Computed values

We ran r2SCAN on TaVN (space group Cm) and found that its mean atomic volume is 12.0 Å3/atom. When FeCo3Ni2 (space group C2/m) is calculated with PET-OMat-S (machine-learned potential), the mean atomic volume is 11.0 Å3/atom. We ran rev-vdW-DF2 on Bi6SeS5Te3 (space group Cm) and found that its mean atomic volume is 29.3 Å3/atom. We ran r2SCAN on Al4In3GaN8 (space group Cm) and found that its mean atomic volume is 12.4 Å3/atom. When RuNi2Pt3 (space group Amm2) is calculated with r2SCAN, the mean atomic volume is 13.7 Å3/atom. When Li3ZnSc8Ni4 (space group I4/mmm) is calculated with r2SCAN, the mean atomic volume is 18.0 Å3/atom. We ran r2SCAN on Li4Sr4BiSb3 (space group I4mm) and found that its mean atomic volume is 28.2 Å3/atom. When Sn4SbAs2 (space group I-42m) is calculated with PET-OMat-S (machine-learned potential), the mean atomic volume is 31.5 Å3/atom. We ran PBEsol on Ba4Sn3Ge9 (space group Cm) and found that its mean atomic volume is 25.2 Å3/atom. When Co3PdNi2 (space group P3m1) is calculated with r2SCAN, the mean atomic volume is 11.5 Å3/atom. We ran HSE06 on LaOs2Ga2C (space group P4/mmm) and found that its mean atomic volume is 16.1 Å3/atom. When Y2Cu2Ga (space group Cmmm) is calculated with SevenNet-l3i5 (machine-learned potential), the mean atomic volume is 20.1 Å3/atom. We ran r2SCAN+rVV10 on RbLiCl2 (space group P4/nmm) and found that its mean atomic volume is 25.3 Å3/atom. We ran PET-OMat-S+D3(BJ) (machine-learned potential) on ZrW2O8 (space group P-3m1) and found that its mean atomic volume is 17.2 Å3/atom. When ZrW2O8 (P213) is measured, the volume is 17.44 Å³/atom (diffraction). When Ti4Al3 (space group P63/m) is calculated with r2SCAN, the mean atomic volume is 16.3 Å3/atom. We ran PBE0-1/3 on Ga6PAs5 (space group C2) and found that its mean atomic volume is 22.2 Å3/atom. When A15 Nb3Ge is calculated with r2SCAN, the mean atomic volume is 17.0 Å3/atom. Experimentally, it has a volume of 17.25 Å³/atom (diffraction). When Ga3N2P (space group Imm2) is calculated with r2SCAN+D3(BJ), the mean atomic volume is 13.8 Å3/atom. We ran HSE06 on IrPdCoNiSi2 (space group Pmm2) and found that its mean atomic volume is 12.2 Å3/atom. When InAl2P2As (space group Cm) is calculated with PBEsol, the mean atomic volume is 22.7 Å3/atom. When Ag4Cd2SiGeS8 (space group Pm) is calculated with PET-OMAD-S+D3(BJ) (machine-learned potential), the mean atomic volume is 21.1 Å3/atom. When Hf2PtS2Se4 (space group Cm) is calculated with MACE-MPA-0+D3(BJ) (machine-learned potential), the mean atomic volume is 22.3 Å3/atom. When RhAgAuZn3 (space group I4/mmm) is calculated with HSE06, the mean atomic volume is 15.1 Å3/atom. We ran MACE-MPA-0+D3(BJ) (machine-learned potential) on SnSe2 (space group C2/m) and found that its mean atomic volume is 25.9 Å3/atom. Measurements on SnSe2 (P-3m1) find a volume of 25.73 Å³/atom (diffraction). We ran HSE06 on La2InGaO6 (space group P21/c) and found that its mean atomic volume is 12.9 Å3/atom. We ran rev-vdW-DF2 on BaSrBi4O8 (space group Cm) and found that its mean atomic volume is 18.8 Å3/atom. When FePdNi2Pt (space group P1) is calculated with EAM (force field), the mean atomic volume is 12.4 Å3/atom. We ran r2SCAN on CoNiCu3 (space group I4mm) and found that its mean atomic volume is 11.1 Å3/atom. When NiAs-type TiSe is calculated with PBEsol, the mean atomic volume is 16.5 Å3/atom. In experiments on TiSe (P63/mmc), the volume is 17.06 Å³/atom (diffraction). We ran PBEsol on Mg3ZnSe4 (space group I-42m) and found that its mean atomic volume is 25.2 Å3/atom. When TiNb2Ge (space group Cmcm) is calculated with PET-MAD-S 1.6 (machine-learned potential), the mean atomic volume is 16.7 Å3/atom. When Y4N2STe2 (space group C2/m) is calculated with PBEsol, the mean atomic volume is 23.4 Å3/atom.